- Ga4NP2Sb (space group No. 156), +1% uniaxial strain along [1-100]: vdW-DF2 near-Fermi-level density of states (DOS, window half-width ≈ 0.2 eV) 0.114 states/eV per atom
- Lu6N3S2O (space group C2/m): SevenNet-l3i5 (machine-learned potential) E_f -2.03 eV/atom
- GeTe (germanium(II) telluride) (space group No. 36), on the lattice of SiTe: SCAN near-Fermi-level density of states (DOS, window half-width ≈ 0.2 eV) 0.182 states/eV per atom, mean Fermi velocity ⟨v_F⟩ 3.463 10⁵ m/s
- K3RbAu2Sb2 (space group Pm): HISS V/N 35.4 Å3/atom
- ZnGePAs (space group No. 160): PET-OMat-S (machine-learned potential) (remark: without LO-TO splitting) highest-frequency Γ mode without LO–TO splitting 356 cm-1
- Sr4GeTeI2 (space group P2/m), +3% uniaxial strain along [100]: r2SCAN+D3(BJ) theoretical E_gap 0.37 eV
- BaO3 (space group No. 41): DFT (PBEsol) ε_s 10.1
- Lu3LaS8 (space group No. 1): DSH theoretical minimum direct band gap 3.394 eV
- AuZr4 (space group No. 139): DFT (PBEsol) (remark: doubtful) basal-plane Drude plasma energy ħω_p 3.538 eV
- ordered Sr0.8Ba0.2O (space group No. 139): DFT (r2SCAN) theoretical minimum direct band gap 2.701 eV
- 2H-tungsten(IV) sulfide, +2.25% shear strain between [0001] and [1-100]: HSE06+D3 theoretical minimum direct band gap 2.324 eV, strain energy E_s 0.342 meV per atom, shear stress 0.258 GPa [experiment: unstrained WS2 (P63/mmc): smallest direct gap 1.97 eV (spectroscopic ellipsometry)]
- CaPt3Si (space group I4mm): r2SCAN+SOC E_f -0.97 eV/atom
- Hg4MgSe3Te2 (space group No. 160): r2SCAN+D4 theoretical E_gap 0.00 eV
- SnZrCa2N4 (space group No. 10): DFT (PBEsol) electron effective mass m* 0.40 m0
- alpha-MgCl2 (space group R-3m), +3.6% shear strain between [1-100] and [11-20]: optPBE-vdW theoretical minimum direct band gap 5.461 eV [experiment: unstrained MgCl2 (R-3m): band gap 9.2 eV]
- InPd4Au (space group No. 156): DFT (PBEsol) bulk resistivity at room temperature 18.2 μΩ·cm
- MgBa5 (space group No. 123): DFT (LDA) near-Fermi-level density of states (DOS, window half-width ≈ 0.2 eV) 1.656 states/eV per atom
- CsNaCrCl6 (space group P312), on the lattice of CsNaMoCl6: SevenNet-0 (machine-learned potential) (remark: doubtful: it relaxed to a cell whose proportions differ from the given one's by over 8%) lowest q = 0 optical phonon frequency ν_opt (minus sign if imaginary) -29.33 cm-1
- Zn4HgCdS4Se2 (space group No. 8): DFT (PBEsol) (remark: doubtful) harmonic mean of the directional hole effective masses 0.262 m0
- InTi2LaC (space group No. 123), on the lattice of LaTi2AlC: PET-OMat-S (machine-learned potential) lowest q = 0 optical phonon frequency ν_opt (minus sign if imaginary) -27.59 cm-1
- Cu2Hg2Sc2TeS5 (space group P1): PET-OMAD-S (machine-learned potential) V/N 23.0 Å3/atom
- BaAsF (space group No. 63), -2% biaxial strain in the (001) plane: r2SCAN+SOC strain energy E_s 6.612 meV per atom, average in-plane stress (σ_xx + σ_yy)/2 (tensile > 0) -2.269 GPa
- GaP2 (space group Pa-3): DFT (PBEsol) bulk resistivity at room temperature 20.9 μΩ·cm
- Cu4CdO5 (space group No. 119): DFT (r2SCAN) theoretical E_gap 0.00 eV
- Sr2LaTaO6 (space group R-3): DFT (PBEsol) V/N 15.0 Å3/atom
- MgGeAs2 (magnesium germanium diarsenide) (space group No. 122): hybrid DFT (HSE06) theoretical E_gap 1.54 eV
- SnBaSeO6 (space group No. 149): DFT (PBEsol) ε_s 11.2
- GaRuSc (space group No. 189): PET-OMat-S (machine-learned potential) V/N 16.6 Å3/atom
- AlInPt2Cd4 (space group No. 187), on the lattice of Mg4Pt2InAl: DFT (LDA) near-Fermi-level density of states (DOS, window half-width ≈ 0.2 eV) 0.228 states/eV per atom
- Ni2SrF6 (space group No. 162): DFT (LDA) (remark: doubtful) electron effective mass m* 4.95 m0
- IrAgNiCo (space group No. 25): DFT (LDA) near-Fermi-level density of states (DOS, window half-width ≈ 0.2 eV) 1.468 states/eV per atom, mean Fermi velocity ⟨v_F⟩ 1.940 10⁵ m/s, spin polarisation of the electronic states near the Fermi level -39.28 %, maximum spin magnetic moment on a single atom 1.567 Bohr magnetons
- zincblende boron monoarsenide: DFT (r2SCAN) ε_s 9.4